According to DFT (r2SCAN), B2 InRh has a density of 10.94 g/cm³, a mean distance to the nearest neighbour of 2.779 Å, a lattice constant a of 3.209 Å and a mean distance from the In site to its 8 nearest neighbours of 2.779 Å. In experiments on it, a = 3.2 Å (CsCl type (B2)).
According to DFT (PBEsol), rhombohedral C<sub>3</sub>Hf<sub>2</sub>NZr<sub>2</sub> [R3m, rhombohedral] (uniaxial strain ∥ [0001]: +1%) has a density of states within about 0.2 eV of the Fermi level of 0.165 states/eV per atom, an energy relative to the unstrained cell of 1.570 meV/atom and a uniaxial stress, positive in tension of 4.258 GPa.
According to DFT (r2SCAN), zinc-blende manganese antimonide has a density of states within about 0.4 eV of the Fermi level of 0.349 states/eV per atom, a spin polarisation near the Fermi level of 95.04 % and a largest spin moment on one atom of 4.062 μB. In experiments on MnSb (NiAs type, P63/mmc), the ordered moment is 3.3 μB (powder, for Mn, 293 K, magnetic form factor extrapolated to zero scattering vector, neutron diffraction).
At the DFT (PBEsol) level, orthorhombic barium titanate (BaTiO<sub>3</sub>) [Amm2, orthorhombic] (+1.5% isotropic strain within the (010) plane) shows a volume of 13.0 Å³ per atom. When unstrained BaTiO3 (Amm2) is measured, the volume is 12.87 Å³/atom (diffraction).
At the hybrid DFT (HSE06) level, Ba2SrPbO [P4/mmm] (+3.6% biaxial strain in the (001) plane) shows a computed band gap of 0.00 eV.
At the SevenNet-0+D3(BJ) (machine-learned potential) level, tetragonal Ca<sub>2</sub>NbO<sub>6</sub>Sc [P4/mmm, tetragonal] shows a volume of 13.1 Å³ per atom.
According to DFT (PBEsol), GaAl2As3 [P3m1] (remark: doubtful) has a mean electronic relative permittivity of 10.98 and a long-wavelength refractive index (mean over directions) of 3.313.
According to DFT (PBEsol), orthorhombic HfO<sub>4</sub>Sn [Cmmm, orthorhombic] ([010], [001] shear strain component = +3%) has an energy relative to the unstrained cell of 3.193 meV/atom and a shear stress of 2.766 GPa.
According to PBE+D3(BJ), trigonal As<sub>3</sub>B<sub>2</sub>Sc [P-3m1, trigonal] has a density of 5.144 g/cm³, a mean distance to the nearest neighbour of 2.206 Å, a lattice constant a of 3.357 Å, a lattice constant c of 19.28 Å and a mean distance from the Sc site to its first shell of neighbours of 2.635 Å.
According to PW91, CuTaO3 [Cmcm] (remark: doubtful: it relaxed to a cell whose proportions differ from the given one's by over 8%) has a hole mass (harmonic mean over directions) of 2.676 m_e.
According to DFT (r2SCAN), monoclinic IIn<sub>4</sub>O<sub>4</sub>P [C2/m, monoclinic] has a formation energy of -1.13 eV per atom.
At the EAM (force field) level, cubic Co<sub>3</sub>Fe<sub>5</sub> [Im-3m, cubic] (+3% isotropic strain within the (111) plane) shows an energy relative to the unstrained cell of 23.69 meV/atom and a mean in-plane stress, positive in tension of 10.49 GPa.
According to PBE+D3, inverse spinel magnesium orthostannate [Imma, orthorhombic] has a computed band gap of 2.29 eV.
According to PBE+U, hexagonal Er<sub>2</sub>Eu<sub>3</sub>Ga<sub>3</sub> [P6<sub>3</sub>/mcm, hexagonal] has a formation energy of -0.35 eV per atom.
At the DFT (PBE) level, pyrochlore yttrium hafnate shows a lattice constant a of 10.50 Å, a density of 7.418 g/cm³, a mean distance to the nearest neighbour of 2.128 Å, a shortest distance from Y to its first shell of neighbours of 2.274 Å and a longest distance from Y to its first shell of neighbours of 2.520 Å.
At the DFT (LDA) level, trigonal I<sub>6</sub>Pb<sub>2</sub>Sn [P-3m1, trigonal] shows a bulk modulus of 25 GPa.
According to PET-OMat-S (machine-learned potential), Hf3V2N5 [Immm] (remark: without LO-TO splitting) has a highest zone-center phonon frequency of 567 cm⁻¹.
According to PBE+D3(BJ), Mg2Pb [Fm-3m] (at 4 GPa) has a volume of 23.9 Å³ per atom. Measurements on Mg2Pb (Fm-3m) at ambient pressure find a volume of 26.38 Å³/atom (293 K, diffraction).
At the MACE-MPA-0 (machine-learned potential) level, NaHgAs3O6 [R3] shows a formation energy of -1.21 eV per atom.
At the DFT (PBEsol) level, CdTaSbO6 [F-43m] shows a volume of 13.3 Å³ per atom.
According to DFT (PBEsol), a two-dimensional structure of tellurium monoiodide (TeI) (+1.5% equibiaxial in-plane strain) has a hole mass (harmonic mean over directions) of 1.066 m_e, an energy relative to the unstrained cell of 1.509 meV/atom and a mean in-plane stress, positive in tension of 0.338 N/m.
At the DFT (PBEsol) level, tetragonal C<sub>2</sub>HfTa [P4/mmm, tetragonal] shows a density of states within about 0.2 eV of the Fermi level of 0.267 states/eV per atom, a mean Fermi velocity of 8.006 10⁵ m/s, a shear modulus (Hill average) of 216.0 GPa, a Young's modulus (Hill average) of 522.8 GPa, an elastic constant C11 of 570.7 GPa and an elastic constant C12 of 202.9 GPa. In the lab, C2HfTa (alloy, Fm-3m) shows a Young's modulus of 523.8 GPa.
At the WC level, a two-dimensional structure of GST124 (GeSb<sub>2</sub>Te<sub>4</sub>) (+3% equibiaxial in-plane strain) (remark: doubtful) shows an ionization potential of 4.86 eV.
According to PET-OMat-S+D3(BJ) (machine-learned potential), cubic cesium hexachlorotitanate (Cs<sub>2</sub>TiCl<sub>6</sub>) [Fm-3m, cubic] (under an applied pressure of 3 GPa) has a volume of 25.9 Å³ per atom. Measurements on Cs2TiCl6 (Fm-3m) at ambient pressure find a volume of 29.64 Å³/atom (diffraction).
At the DFT (PBE) level, monoclinic C<sub>3</sub>NbTa<sub>2</sub> [C2/c, monoclinic] shows a formation energy of -0.65 eV per atom.
At the HSE06@PBE level, monoclinic K<sub>2</sub>NO<sub>6</sub>P [Pm, monoclinic] shows a computed smallest direct gap of 5.170 eV.
At the DFT (PBEsol) level, NiAs-type PtSb [P63/mmc] (started as P63/mmc) shows an elastic constant C13 of 104.5 GPa, an elastic constant C33 of 262.3 GPa, an elastic constant C44 of 29.83 GPa, a Poisson's ratio (Hill average) of 0.385, a longitudinal speed of sound in a polycrystal of 3.854 km/s and a transverse speed of sound in a polycrystal of 1.667 km/s.
According to DFT (PBEsol), tetragonal Ba<sub>3</sub>Pb<sub>2</sub> [P4<sub>3</sub>2<sub>1</sub>2, tetragonal] (remark: doubtful: the gap is so narrow that the bands may be inverted) has a hole mass (harmonic mean over directions) of 0.742 m_e.
At the DFT (PBE) level, rhombohedral Al<sub>2</sub>GaO<sub>6</sub>Y [R32, rhombohedral] (R32 configuration, 100% heteroatomic pairs) shows a formation energy of -2.70 eV per atom.
At the DFT (PBEsol) level, monoclinic Ge<sub>3</sub>Ni<sub>2</sub>Pt<sub>2</sub>Si [Pm, monoclinic] shows a density of states within about 0.2 eV of the Fermi level of 0.364 states/eV per atom.
According to optB86b-vdW, monoclinic Ge<sub>3</sub>Si<sub>5</sub> [Pm, monoclinic] has a formation energy of 0.01 eV per atom.
According to DFT (PBEsol), D03 Fe3Ga [Fm-3m] has a bulk modulus of 202 GPa.